DFT-LDA gives the (001) surface of Ge (8.6 Å slab, dangling bonds saturated with H) a calculated E_gap of 1.2 eV.
HSE06@PBE gives the (10-10) surface of hexagonal CdTe (thickness t = 4.0 Å) a calculated E_gap of 2.4 eV. In the lab, CdTe (P63mc) shows a band gap of 1.47 eV (film, UV-Vis absorption).
HSE gives a nanosheet of CdI2-type HfS2 (layer number N = 1) a calculated E_gap of 2.0 eV. When bulk HfS2 (CdI2-type layered hexagonal, P-3m1) is measured, the band gap is 2.01 eV (single crystal, 300 K, optical absorption).
PBE0@PBE predicts that the (110) surface of 3C-SiC [F-43m] (7.7 Å film, hydrogen-capped) has a calculated E_gap of 3.7 eV. Experiment gives bulk SiC (3C, zincblende, F-43m) a band gap of 2.4 eV (298 K).
PBE0@PBE predicts that PbSnSSe [R3m, no. 160] (remark: doubtful: the gap is so narrow that the bands may be crossed or inverted) has a calculated E_gap of 0.1 eV.
GGA-PBE predicts that the (010) surface of HfNiGeSi [P21/m, no. 11] (thickness t = 7.3 Å) has a calculated E_gap of 0.0 eV.
LAK predicts that HgZnSSe [P3m1] has a calculated E_gap of 1.0 eV.
PBE0@PBE gives a sheet of HfNCl [Pmmn] (2 layers) a calculated E_gap of 4.0 eV. Experiment gives bulk HfNCl (β, R-3m) a band gap of 3.5 eV (indirect, approximate).
LDA (VWN) predicts that the (11-20) surface of RhCo [R-3m, no. 166] (thickness t = 7.9 Å) has a calculated E_gap of 0.0 eV.
HSE06@PBE predicts that Ga2AlAs3 [Cm, no. 8] has a calculated E_gap of 1.5 eV.
HSE06@PBE gives Ga2S3 [R-3c, no. 167] a calculated E_gap of 1.1 eV. In the lab, Ga2S3 (monoclinic, Cc) shows a band gap of 3.05 eV (single crystal, 300 K, thermoreflectance).
HSE06@PBE predicts that the (010) surface of BaAg2SnSe4 [I222, no. 23] (thickness t = 3.9 Å) has a calculated E_gap of 2.7 eV. Measurements on bulk BaAg2SnSe4 (orthorhombic, I222) find a band gap of 1.42 eV.